## CdCl2 (R-3m)
PBE+D3 results
E_form: -1.2 eV/atom
experiment: formation enthalpy = -93.6 kcal/mol, or -1.35 eV/atom (CdCl2 type, 298 K)

## chalcopyrite InCuSe2 (I-42d)
B3LYP results
Debye temperature T_D: 234 K
experiment: Debye temperature = 221.9 K (chalcopyrite)

## OsSb2 (Pnnm), r²SCAN-relaxed geometry
G₀W₀@r2SCAN, plus r2SCAN's shift by spin-orbit coupling results
computed band gap: 0.7 eV
experiment: band gap = 0.2 eV

## Cu2BaGeS4 (P3121)
HSEsol results
computed band gap: 2.5 eV
experiment: band gap = 2.49 eV (UV-vis diffuse reflectance)

## marcasite-type FeSe2
r2SCAN results
net magnetic moment μ: 0.0 μB/atom

## Li2O (Fm-3m)
r2SCAN, at 300 K with vibrations results
average volume per atom: 8 Å³ per atom
experiment: volume = 8.26 Å³/atom (diffraction)

## Rb2Cu2TiS4 (P42/mcm)
r2SCAN results
E_form: -1.2 eV/atom

## fluorapatite (Ca5P3O12F)
rev-vdW-DF2 results
cell length a: 9.381 Å
unit-cell parameter c: 6.867 Å
experiment: a = 9.37, c = 6.883 Å

## BiO4I (Pca21)
r2SCAN+D4 results
average volume per atom: 15 Å³ per atom
experiment: volume = 14.96 Å³/atom (296 K, diffraction)

## chalcopyrite AgAlSe2 (I-42d), on the r2SCAN structure
PBE0 results
computed band gap: 3.0 eV
experiment: band gap = 2.55 eV (chalcopyrite)

## CeN (Fm-3m), r²SCAN-relaxed geometry
PBEsol with Hubbard-I f levels results
computed band gap: 0.0 eV
experiment: band gap = 0 eV (a metal, no gap)

## lawrencite (FeCl2) (R-3m)
r2SCAN+D4 results
spin moment per Fe atom: 3.54 μ_B
experiment: ordered moment = 4.5 μB (CdCl2 type, for Fe, extrapolated to 0 K)

## Bi2Mg2Ca (P-3m1)
vdW-DF2 results
E_form: -0.6 eV/atom

## C15 Bi2Rb
PBEsol results
cell length a: 9.517 Å
experiment: a = 9.609 Å (C15)

## chiolite Al3Na5F14
r2SCAN-L results
cell length a: 6.954 Å
unit-cell parameter c: 10.360 Å
experiment: a = 7.01, c = 10.41 Å (chiolite)

## Magnéli phase V4O7
r2SCAN results
cell length a: 5.543 Å
cell parameter along the b axis: 6.769 Å
unit-cell parameter c: 6.972 Å
lattice angle α: 64.39 °
lattice parameter β: 70.29 °
angle between the a and b axes: 75.18 °
experiment: a = 5.504 Å (four-circle X-ray diffraction, on the paper's own axes)